Simulation summary

formula; symmetry; case; method; remark; result; observed
cubic zirconium oxide; -; -; LAK; -; E_form -3.69 eV/atom; ZrO2 (monoclinic, P21/c): formation enthalpy -1080 kJ/mol (298 K)
PdTe₂ (palladium ditelluride); P3̄m1, No. 164; -; PBEsol; -; computed energy band gap 0.00 eV; band gap 0 eV (C6, a metal, no gap)
BaFeSi4O10; P4/ncc; -; vdW-DF2; -; "lattice parameter a 7.654 Å; lattice parameter c 16.497 Å"; a = 7.495, c = 16.05 Å (gillespite, X-ray diffraction)
GdCd₄O(BO₃)₃; Cm, No. 8; on the r2SCAN structure; HISS; -; computed energy band gap 4.65 eV; -
ZnSeO₃ (zinc selenite); Pbca, No. 61; -; r²SCAN; -; V/N 13.5 Å3/atom; volume 13.40 Å³/atom (diffraction)
CsSc(SeO₃)₂; Pnma, No. 62; -; revTPSS; -; E_form -1.75 eV/atom; -
1T-titanium(IV) selenide; P3̄m1, No. 164; -; HSEsol; -; "C33 28.2 GPa; C44 10.9 GPa; C66 46.9 GPa"; C33 39 GPa, C44 14.3 GPa, C66 39 GPa (trigonal, single crystal, inelastic neutron scattering)
EuSe₂ (europium diselenide); I4/mcm, No. 140; -; optB88-vdW; -; V/N 25.9 Å3/atom; -
ThOTe; P4/nmm; -; r²SCAN; it relaxed far from the starting structure; "lattice parameter a 4.041 Å; lattice parameter c 8.969 Å"; a = 4.11, c = 7.52 Å
NaCl-type gadolinium monoarsenide; -; -; HSE06; -; site-resolved spin magnetic moment of Gd 7.05 μ_B; -
TiAu2; I4/mmm; -; BEEF-vdW; in its own antiferromagnetic order; net spin moment 0.00 Bohr magnetons per atom; -
CsB₃O₅ (caesium triborate); P2₁2₁2₁, No. 19; -; PBE; -; E_form -2.42 eV/atom; -
rock salt ytterbium monoarsenide; -; -; vdW-DF2; -; "C33 116 GPa; C44 16.7 GPa; C66 16.7 GPa"; C44 47 GPa (NaCl structure, single crystal, Brillouin scattering)
B2 thallous chloride; -; -; r2SCAN+D3; "D3 may have made this false; without LO-TO splitting"; highest-frequency Γ mode without LO–TO splitting 55 cm⁻¹; zone-centre TO phonon 63.7 cm⁻¹ (table mostly at 300 K)
AgAlTe₂ (silver aluminium telluride); I4̄2d, No. 122; on the r2SCAN+rVV10 structure; r2SCANh; -; computed smallest valence-to-conduction band separation at the same k-point 2.26 eV; band gap 2.27 eV (chalcopyrite, 300 K)
Cs₂KMnF₆; Fm3̄m, No. 225; -; MS2; -; E_form -2.78 eV/atom; -